Computed values

According to BEEF-vdW, cubic O6Pb2ScTa (space group Fm-3m, no. 225) has a heat of formation of -2.4 eV per atom.
According to PET-OMAD-S+D3(BJ) (machine-learned potential), orthorhombic C2H6IAs (space group Pbca, no. 61) has an atomic volume of 12 Å^3/atom.
According to PET-OMat-S (machine-learned potential), rhombohedral Be4Hg3S6Se (space group R3m, no. 160) (remark: without LO-TO splitting) has a highest phonon wavenumber at q = 0 (without LO–TO splitting) of 636 cm^-1.
According to GGA-PBEsol, Sr2FeCuO4 (space group C2/m) has a net magnetic moment μ of 0.0 μ_B/atom.
According to TPSS, orthorhombic CoPd5 (space group Cmmm, no. 65) (remark: doubtful: the cells may be in different spin or electronic states, so their differences needn't come from the stated change) has a D(E) averaged from about 0.2 eV below to about 0.2 eV above EF of 1.261 states/eV per atom, a degree of spin polarisation around EF of -52.88 % and a maximum atom-resolved spin moment of 2.156 μ_B.
At the MACE-MPA-0 (machine-learned potential) level, tetragonal Al6CrMn (space group P4/mmm, no. 123) shows a c44 of 83.16 GPa, a Poisson's ratio from the Hill-averaged bulk and shear moduli of 0.222, a longitudinal wave speed cL in a polycrystal of 6.987 km s⁻¹, a transverse sound velocity vt of the polycrystalline aggregate of 4.178 km s⁻¹ and a θD^el of 571.6 K.
At the MACE-MPA-0 (machine-learned potential) level, MgScHf (space group I4mm) shows a c44 of 59.04 GPa, a Poisson's ratio from the Hill-averaged bulk and shear moduli of 0.253, a longitudinal wave speed cL in a polycrystal of 4.349 km s⁻¹, a transverse sound velocity vt of the polycrystalline aggregate of 2.502 km s⁻¹ and a θD^el of 291.7 K.
At the LDA+U level, Dy2CuGa (space group P4/mmm) (-0.75% uniaxial strain along [001]) (remark: not the ground state) shows a calculated band gap of 0.0 eV.
According to MACE-MPA-0+D3(BJ) (machine-learned potential), rhombohedral Bi2CdS4 (space group R-3m, no. 166) (uniaxial strain ∥ [1-100]: +1.5%) has an atomic volume of 24 Å^3/atom.
According to GGA-PBEsol, tetragonal PtRuW2 (space group P4/mmm, no. 123) (same cell size and shape as W2RuNi) has a bulk modulus B of 460 GPa.
According to PET-OMat-S (machine-learned potential), Mn4Bi3 (space group C2/m) has a Hill shear modulus of 24.42 GPa, a Hill-averaged Young's modulus of 63.08 GPa, a Poisson's ratio from the Hill-averaged bulk and shear moduli of 0.292, a longitudinal wave speed cL in a polycrystal of 2.983 km s⁻¹, a transverse sound velocity vt of the polycrystalline aggregate of 1.617 km s⁻¹ and a θD^el of 193.2 K.
At the r2SCAN+D3(BJ) level, monoclinic C4H3N3 (space group Pc, no. 7) (at 1.5 GPa) shows a calculated minimum direct band gap of 4.603 eV.
As measured, In7Te10 (R32) at ambient pressure has a volume of 35.52 Å³/atom (diffraction). At the r2SCAN meta-GGA level, rhombohedral In7Te10 (space group R32, no. 155) (at 3 GPa) shows an atomic volume of 34 Å^3/atom.
At the TM level, Y4Rh2Co2BC (space group I4/mmm) shows a D(E) averaged from about 0.2 eV below to about 0.2 eV above EF of 0.514 states/eV per atom, a degree of spin polarisation around EF of -14.28 % and a maximum atom-resolved spin moment of 0.747 μ_B.
According to HISS, rhombohedral ordered Cd0.6Zn0.4S0.2Te0.8 (space group R3m, no. 160) has a calculated minimum direct band gap of 1.316 eV and a hole effective mass (harmonic mean over directions) of 0.296 m_0.
At the HSE06 hybrid DFT level, tetragonal AgK5O2Se (space group P4/mmm, no. 123) (uniaxial strain ∥ [001]: -1%) shows a calculated minimum direct band gap of 2.857 eV, a hole effective mass (harmonic mean over directions) of 1.903 m_0, a strain energy of 0.459 meV/atom and a uniaxial stress (+ tensile, − compressive) of -0.519 GPa.
According to SevenNet-l3i5 (machine-learned potential), tetragonal AlNaSe4Si (space group I-4, no. 82) (remark: without LO-TO splitting) has a highest phonon wavenumber at q = 0 (without LO–TO splitting) of 404 cm^-1.
When O8P2RbV (P21/c) is measured, the volume is 14.31 Å³/atom (diffraction). According to PET-OMAD-S (machine-learned potential), monoclinic O8P2RbV (space group C2/m, no. 12) has an atomic volume of 15 Å^3/atom.
Experiment gives Mg2Cu (Fddd) a formation enthalpy of -28.8 kJ/mol (298 K). According to PET-OMat-S (machine-learned potential), Mg2Cu (space group P4/mmm) has a heat of formation of 0.0 eV per atom.
At the GGA-PBEsol level, a 2D sheet of InS shows an EA of 4.5 eV.
At the EAM (force field) level, tetragonal Mo4NiTi5 (space group P4/mmm, no. 123) shows an atomic volume of 16 Å^3/atom.
According to r2SCAN meta-GGA, MoMn2Al5 (space group I4/mmm) has a cell parameter a of 3.822 Å, a c-axis lattice parameter of 15.49 Å, a ρ_calc of 5.001 g/cm^3, a ⟨dNN⟩ of 2.635 Å, a shortest Al–X distance (X in the first shell) of 2.613 Å and a d_max from Al to its first coordination shell of 2.824 Å.
At the GGA-PBEsol level, La4TiPS2 (space group P2/m) shows a D(E) averaged from about 0.2 eV below to about 0.2 eV above EF of 0.914 states/eV per atom, a degree of spin polarisation around EF of 28.73 % and a maximum atom-resolved spin moment of 1.797 μ_B.
At the SCAN+rVV10 level, trigonal ordered CdBeSe0.5Te1.5 (space group P3m1, no. 156) shows a calculated minimum direct band gap of 1.065 eV.